Calculations on rhombohedral CdTe (R3m) with r²SCAN (remark: without LO-TO splitting) yield an ω_max(Γ) of 155 1/cm. In the lab, CdTe (F-43m) shows a highest zone-centre phonon of 141 cm⁻¹ (Raman scattering).
Calculations on tetragonal SrCaO₂ (I4₁/amd) with RPA@r2SCAN yield an E_f of -3.10 eV per atom.